DFT results

| crystal | space group | method | result | measured |
|---|---|---|---|---|
| Th(HPO3)2 | P-3m1 | DD-r2SCANH with spin-orbit coupling | excess of the least direct gap over the band gap by DD-r2SCANH 0.00 eV | - |
| alpha-GeTe | R3m | r²SCAN | volume 28.0 Å³/atom | GeTe (Fm-3m): volume = 27.16 Å³/atom (diffraction) |
| Pb3Mg4TiO12 | R3 | r2SCAN+rVV10 | volume 11.5 Å³/atom | - |
| Ni7Cd2B7 | Cmcm | r²SCAN | volume 9.5 Å³/atom | - |
| Y3Si5–Si junction (Ga fraction 1/3 in atomic layer 1, doping density N = 2.5 × 10²⁰ cm⁻³) | - | r2SCAN | electron barrier 0.446 eV; Fermi level's depth in the slab's own bands 0.00 eV; log10 of the p-type contact resistivity -8.71 Ω cm² | - |
| 32 nm Si layer doped with 4×10²⁰ cm⁻³ P on a substrate doped with 5×10¹⁷ cm⁻³ In after annealing at 1188 °C for 0.001 s | - | r2SCAN solubility by mass action in a pair-diffusion simulation | active dopant at the surface 26.8 10¹⁹ cm⁻³ | - |
| LuYAl2O6 | Pmn21 | LDA | magnetic moment 0.00 μB/atom | - |
| NdScTe3 | Cmcm | r²SCAN | density 6.17 g/cm³; states at Fermi level 0.016 per eV per atom | - |